Computed values

1. Bi1 Gd1 Se3 (space group R3m): HSE06 theoretical Eg 1.70 eV
2. Ti3O(PO4)3 (space group P21/m): HSE06 theoretical Eg 1.79 eV
3. B2 Cl1 La1 O4 (space group P1̄): HSE06 theoretical Eg 6.69 eV
4. HgC3N2H6Cl2 (space group Fddd): HSE06 theoretical Eg 3.75 eV
5. F5 Pb1 Y1 (space group C2/c): HSE06 theoretical Eg 6.57 eV
6. SrGeO₃ (strontium metagermanate) (space group P1̄): HSE06 theoretical Eg 5.29 eV [lab value: SrGeO3 (cubic perovskite, Pm-3m): band gap 2.7 eV]
7. N1 O32 Si7 Sr16 (space group P1): r2SCAN0 theoretical Eg 4.63 eV
8. As1 In1 Te1 (space group Pnma): HSE06 theoretical Eg 0.82 eV